- Hf2VMoGa2 [P-4m2, no. 115]: PBEsol volume per atom 16.6 Å^3/atom
- SrZnSO<sub>5</sub> [C2/c]: r2SCAN hole effective mass m<sub>h</sub>* harmonically averaged over directions 2.215 m₀
- InAl<sub>4</sub>P<sub>3</sub>Sb<sub>2</sub> [R3m]: PBEsol computed smallest direct gap 0.483 eV
- Rh<sub>3</sub>Al<sub>2</sub>In [P4/mmm]: HSE06 computed energy band gap 0.00 eV
- MgCdSi<sub>2</sub>Sb<sub>3</sub>As [P1]: PBEsol hole effective mass m<sub>h</sub>* harmonically averaged over directions 0.134 m₀, shear modulus (VRH average) 22.94 GPa, VRH Young's modulus 59.99 GPa, highest Γ-point phonon frequency of the simulation cell 352.9 cm^-1, excess enthalpy over a mechanical mixture of I-4 MgCdSi<sub>2</sub>As<sub>4</sub> and I-4 MgCdSi<sub>2</sub>Sb<sub>4</sub> 9.315 meV/atom, Hill-averaged Poisson ratio 0.307
- YScN<sub>2</sub> [Cmmm]: r2SCAN E<sub>form</sub> -2.01 eV per atom
- WRh<sub>2</sub> [Immm]: MS-PBEl average DOS within approximately ±0.2 eV of the Fermi level 0.958 states/eV per atom, mean Fermi velocity ⟨v<sub>F</sub>⟩ 4.002 10⁵ m/s
- Cs<sub>4</sub>AuHCl<sub>2</sub> [P2/m], +1% uniaxial strain along [010]: r2SCAN strain energy 0.133 meV/atom, uniaxial stress σ (positive in tension) 0.100 GPa
- CaZn [P4/mmm], on the lattice of EuZn: PBEsol mean nearest-neighbour distance 3.160 angstrom, ⟨d⟩ from the Ca site to its 8 NNs 3.160 angstrom
- Mn<sub>2</sub>CoAl [F-43m], -1.5% biaxial strain in the (110) plane: PBEsol (remark: doubtful; without LO-TO splitting) highest-frequency Γ mode without LO–TO splitting 404 cm^-1
- Ga<sub>4</sub>In<sub>2</sub>PSb<sub>5</sub> [P3m1], +2.4% biaxial strain in the (11-20) plane, other dimensions held: r2SCAN mean nearest-neighbour distance 2.665 angstrom, shortest Sb–X distance (X in the first shell) 2.696 angstrom, longest Sb–neighbour distance in the first coordination sphere 2.874 angstrom
- Ca<sub>2</sub>CuNiGe<sub>2</sub> [P-4m2]: PBEsol volume per atom 19.0 Å^3/atom
- Ti<sub>3</sub>Mg<sub>2</sub> [R-3m], -2.4% biaxial strain in the (0001) plane: EAM (force field) (remark: without LO-TO splitting) highest-frequency Γ mode without LO–TO splitting 352 cm^-1
- La<sub>2</sub>TaNbO<sub>8</sub> [Cm]: PBEsol CBM effective mass 1.08 m₀
- AgCuCdSnSeS<sub>3</sub> [P1], -1.5% biaxial strain in the (010) plane: HISS volume per atom 23.3 Å^3/atom
- K<sub>3</sub>PbSe<sub>3</sub> [C2/m]: WC E<sub>form</sub> -0.93 eV per atom
- HfRu<sub>2</sub>B<sub>2</sub> [I4/mmm], at 4 GPa: LDA average DOS within approximately ±0.2 eV of the Fermi level 0.579 states/eV per atom
- As<sub>4</sub>SeS<sub>3</sub>Br<sub>4</sub> [Cm]: LDA E<sub>form</sub> -0.47 eV per atom
- FePtNi<sub>10</sub> [C2/m], -0.8% uniaxial strain along [010]: r2SCAN volume per atom 11.1 Å^3/atom
- thallium bismuth disulfide [R-3m]: r2SCAN lattice thermal conductivity at room temperature, averaged over x, y and z 0.991 W m⁻¹ K⁻¹, lattice thermal conductivity perpendicular to the c axis at room temperature 1.125 W m⁻¹ K⁻¹, c-axis phonon thermal conductivity κ<sub>ph</sub> at room temperature 0.722 W m⁻¹ K⁻¹, mean κ<sub>lat</sub> of the monoisotopic crystal at room temperature 0.991 W m⁻¹ K⁻¹; vs measured: thermal conductivity 0.875 W/(m K) (300 K)
- SnSi<sub>5</sub>C<sub>6</sub> [Pmm2]: GFN1-xTB (tight binding) (remark: without LO-TO splitting) highest-frequency Γ mode without LO–TO splitting 873 cm^-1
- ordered AlP<sub>0.5</sub>As<sub>0.5</sub> [P2<sub>1</sub>/m], on the lattice of Ga2PAs: HSE06 computed smallest direct gap 0.949 eV
- Ta3Pd [Pm-3n]: PBEsol (remark: without LO-TO splitting) highest-frequency Γ mode without LO–TO splitting 243 cm^-1
- B2 TiCo [Pm-3m]: r2SCAN (remark: without LO-TO splitting) highest-frequency Γ mode without LO–TO splitting 243 cm^-1
- Mn2FeGa [F-43m], -3% biaxial strain in the (001) plane, other dimensions held: r2SCAN (remark: without LO-TO splitting) highest-frequency Γ mode without LO–TO splitting 313 cm^-1
- TiV<sub>2</sub>CN<sub>2</sub> [Cm]: SevenNet-l3i5 (machine-learned potential) B<sub>0</sub> 238 GPa
- PbGe3Si [Imm2], -3% uniaxial strain along [010]: r2SCAN length of lattice vector a 4.157 angstrom, b-axis lattice constant 4.014 angstrom, unit-cell edge length c 30.05 angstrom, ρ<sub>calc</sub> 6.003 g/cc, mean nearest-neighbour distance 2.495 angstrom, shortest Ge–X distance (X in the first shell) 2.423 angstrom
- Hf<sub>3</sub>Co<sub>6</sub>AlIn<sub>2</sub> [Immm]: HSEsol average DOS within approximately ±0.4 eV of the Fermi level 0.479 states/eV per atom, spin polarisation near the Fermi level -32.93 %, maximum site-projected spin moment 1.736 Bohr magnetons
- CaZnBr<sub>2</sub> [R-3m]: PBEsol (remark: doubtful: two programs disagree under PBEsol) volume per atom 39.0 Å^3/atom
- GeSi5C5Sn [P3m1], +1.6% biaxial strain in the (0001) plane: SCAN computed energy band gap 0.00 eV
- ordered Ga<sub>0.2</sub>Al<sub>0.8</sub>N [Immm]: HSE06 computed smallest direct gap 4.838 eV
- Ag<sub>4</sub>Zn<sub>2</sub>Si<sub>2</sub>Se<sub>3</sub>S<sub>5</sub> [P1], +4.5% uniaxial strain along [100]: r²SCAN0 computed energy band gap 3.31 eV